Calculated properties

compound & symmetry & system & lab value & functional & remark & result \\
\hline
Zn5S2Se2Te & R3m & +1.5% biaxial strain in the (10-10) plane & - & HSE & - & theoretical smallest direct gap 1.024 eV; energy relative to the unstrained cell 3.678 meV/atom; mean in-plane stress, positive in tension 1.688 GPa \\
magnesium zinc oxide (Mg3ZnO4) & Pmmm & - & - & SevenNet-0 (machine-learned potential) & - & volume 9.8 Å³/atom \\
magnesium platinum silicide (MgPt2Si2) & C2/m & - & - & r2SCAN+SOC & - & density of states within about 0.2 eV of the Fermi level 0.267 states/eV per atom \\
copper zinc gallium telluride (CuZn2GaTe4) & I-42m & (100) biaxial strain, ε = +1.6% & - & Hartree-Fock & - & theoretical band gap 7.29 eV \\
GeP & P-3m1 & - & GeP (C2/m): band gap = 0.9 eV & TASK & - & theoretical band gap 0.00 eV \\
TiIrPtNi intermetallic & Pmmm & - & - & PET-OMat-S (machine-learned potential) & - & bulk modulus 237 GPa \\
Li3CeBi2 intermetallic & P-3m1 & (10-10) biaxial strain, ε = +1.5% & - & HISS & - & largest spin moment on one atom 1.008 μB; energy relative to the unstrained cell 2.902 meV/atom; mean in-plane stress, positive in tension 1.267 GPa \\
SrPb4SeS4 & Imm2 & - & - & HSE & - & formation energy -0.93 eV/atom \\
PtSBr2 & P21/m & - & - & DFT-LDA & - & theoretical band gap 1.02 eV \\
Ga5In3Se5S3 & P3m1 & pressure: 1 GPa & - & r2SCAN+D3(BJ) & - & lowest optical phonon at the zone centre (negative if imaginary) 15.47 cm⁻¹ \\
Al2S3 & I41md & on the lattice of Ga2S3 & unstrained Al2S3 (α, P61): band gap = 4.1 eV (300 K) & HSE & - & theoretical band gap 4.30 eV \\
MgTaIr2 intermetallic & Fm-3m & - & - & GGA-PBEsol & without LO-TO splitting & highest zone-center phonon 325 cm-1 \\
post-perovskite magnesium metagermanate & Cmcm & - & MgGeO3 (Pbca): optical gap = 5.68 eV (polycrystal, 295 K, diffuse reflectance) & r2SCAN50 & - & theoretical smallest direct gap 8.374 eV \\
TaRhCoZn intermetallic & I-4m2 & pressure: 20 GPa & - & BEEF-vdW & - & lowest optical phonon at the zone centre (negative if imaginary) 163.7 cm⁻¹ \\
VW2 intermetallic & I4/mmm & - & - & r²SCAN & - & resistivity times mean free path, ρλ (in the basal plane) 8.056 10⁻¹⁶ Ω m²; resistivity times mean free path, ρλ (along c) 8.744 10⁻¹⁶ Ω m² \\
SrBaAsI & R3m & (11-20) biaxial strain, ε = -1.6% & - & DFT-LDA & - & volume 35.2 Å³/atom \\
L12 niobium trialuminide & - & - & - & WC & - & volume 15.7 Å³/atom \\
Ag2MgSiSe4 & I-42m & - & - & PET-MAD-S 1.6 (machine-learned potential) & - & lowest optical phonon at the zone centre (negative if imaginary) 45.14 cm⁻¹ \\
Al4InP2N3 & R3m & - & - & PET-OMat-S (machine-learned potential) & - & volume 15.3 Å³/atom \\
strontium ruthenium iridium silicide (SrRuIrSi2) & I-4m2 & - & - & GGA-PBEsol & - & elastic constant C33 133.1 GPa; elastic constant C44 80.39 GPa; Drude plasma energy (mean over directions) 4.003 eV; Drude plasma energy (in the basal plane) 3.525 eV; Drude plasma energy (along c) 4.818 eV; resistivity times mean free path, ρλ (mean over directions) 15.95 10⁻¹⁶ Ω m² \\
aluminum diboride (AlB2) & P6/mmm & +0.5% [0001] uniaxial strain & - & OFR2 & - & volume 8.6 Å³/atom \\
zirconium niobium arsenide (ZrNbAs2) & P63mc & - & - & r2SCAN+D3(BJ) & - & density of states within about 0.2 eV of the Fermi level 0.508 states/eV per atom \\
chromium aluminum silicide (Cr5Al4Si) & P4/mmm & - & - & GGA-PBEsol & - & bulk modulus 142 GPa \\
Pt3Ag5 intermetallic & R-3m & - & - & PET-OMAD-S (machine-learned potential) & - & lowest optical phonon at the zone centre (negative if imaginary) 80.95 cm⁻¹ \\
Rh2In2Sn & P-3m1 & - & - & r²SCAN & - & resistivity at 300 K 11.1 μΩ cm \\
zinc silicide (Zn5Si) & P-62m & - & - & HSE & - & density of states within about 0.2 eV of the Fermi level 0.255 states/eV per atom \\
In2La4CaSrN2 & I4/mmm & +3.6% [110] uniaxial strain & - & HSE & without LO-TO splitting & highest zone-center phonon 393 cm-1 \\
barium strontium chloride (BaSr3Cl8) & Pm-3m & - & - & revTPSS & doubtful: it includes the strain energy of another functional's geometry & energy of mixing from SrCl2 and BaCl2 in the Fm-3m structure 5.750 meV/atom \\
wolframite indium niobate & - & under +3% shear between [100] and [010] & - & CAM-B3LYP & - & theoretical smallest direct gap 8.209 eV; energy relative to the unstrained cell 1.998 meV/atom; shear stress 1.781 GPa \\
3R-WS2 & R3m & - & volume = 17.74 Å³/atom (diffraction) & rev-vdW-DF2 & - & volume 18.0 Å³/atom \\
cesium potassium magnesium selenide (CsKMgSe2) & I-4m2 & - & - & r²SCAN & doubtful & hole mass (harmonic mean over directions) 2.091 m_e \\
Ba2Zn2SiPb & P-6m2 & under +1.5% shear between [1-100] and [11-20] & - & r²SCAN & without LO-TO splitting & highest zone-center phonon 222 cm-1 \\